DFT results

We ran PET-OMat-S (machine-learned potential) on Pb₃Ba [R3̄m] ((0001) biaxial strain, ε = -1.6%) and found that its atomic volume is 34 Å³ per atom.

When Sn₂Pt₅ [P4/mmm] (uniaxial strain ε = +2% along [110]) is calculated with r2SCAN meta-GGA, the lattice parameter a is 4.060 angstrom, the length of lattice vector c is 7.504 angstrom, the D_calc is 16.29 g/cm3, the average nearest-neighbor distance ⟨dNN⟩ is 2.738 angstrom, the smallest first-neighbour distance of tin is 2.703 angstrom and the d_max from Sn to its first coordination shell is 2.899 angstrom.

We ran vdW-DF3-opt2 on C₄H₁₀N₂S₄ [P2₁/c] (8 GPa) (remark: without LO-TO splitting) and found that its maximum zone-center phonon frequency (no LO-TO splitting) is 3300 cm⁻¹.

We ran PET-OMAD-S (machine-learned potential) on HgSrBaGe [F4̄3m] and found that its wavenumber of the lowest-lying optical phonon at the Brillouin zone centre (negative if imaginary) is 50.53 cm⁻¹.

When VMo₂Se₄Te₂ [P3m1] is calculated with HSE06+D3(BJ) (remark: doubtful), the theoretical E_gap is 0.3 eV.

Experimentally, Ni (Fm-3m) has a volume of 10.94 Å³/atom (293 K, diffraction). When hcp Ni [P63/mmc] is calculated with rev-vdW-DF2, the atomic volume is 11 Å³ per atom.

When CoPtNi2Si4 [I4mm] is calculated with r2SCAN meta-GGA, the formation energy per atom is -0.3 eV/atom.

Measurements on unstrained PbTe (Fm-3m) find a band gap of 0.32 eV (direct). When rock-salt lead telluride (shear strain of +1.2% between the [110] and [001] directions) is calculated with HSE06 hybrid DFT, the theoretical E_gap is 1.1 eV.

We ran r2SCAN meta-GGA on HgAt₂ [I4̄2d] and found that its directionally averaged hole effective mass (harmonic mean) is 0.414 m_e, its Voigt–Reuss–Hill shear modulus is 4.50 GPa, its Hill Young's modulus EH is 11.50 GPa, its single-crystal elastic constant C11 is 11.56 GPa and its single-crystal elastic constant C12 is 5.37 GPa.

When GaY₃O₆ [Cmc2₁] (uniaxial strain ε = +2.4% along [100]) is calculated with r2SCAN meta-GGA, the E_strain is 5.055 meV/atom and the uniaxial stress (tension positive) is 5.296 GPa.

We ran PET-OMAD-S+D3(BJ) (machine-learned potential) on Be₂KF₅ [C2] (uniaxial strain ε = +0.5% along [001]) and found that its atomic volume is 13 Å³ per atom.

When AlPt₂Ti [P4/mmm] ((001) biaxial strain, ε = -2%) is calculated with rev-vdW-DF2, the near-Fermi-level density of states (DOS, window half-width ≈ 0.2 eV) is 0.584 states/eV per atom, the Fermi velocity averaged over the Fermi surface is 4.075 10⁵ m/s and the mean in-plane stress σ∥ (positive = tensile) is -4.179 GPa.

When CH₅NSe₂ [Pc] (4 GPa) is calculated with HSE06+D3, the theoretical Eg (direct) is 1.653 eV.

When Au₅Mo [Cmmm] is calculated with DFT-LDA (remark: not the ground state), the near-Fermi-level density of states (DOS, window half-width ≈ 0.2 eV) is 0.891 states/eV per atom, the spin polarization around the Fermi energy is -11.81 % and the maximum site-projected spin moment is 1.356 Bohr magnetons.

When GeTa2C2Sn [I-4m2] is calculated with HSE06 hybrid DFT, the theoretical E_gap is 0.0 eV.

When GaIn₂P₃ [Immm] is calculated with SCAN (remark: doubtful: it includes the strain energy of another functional's geometry), the formation energy per atom is 0.0 eV/atom.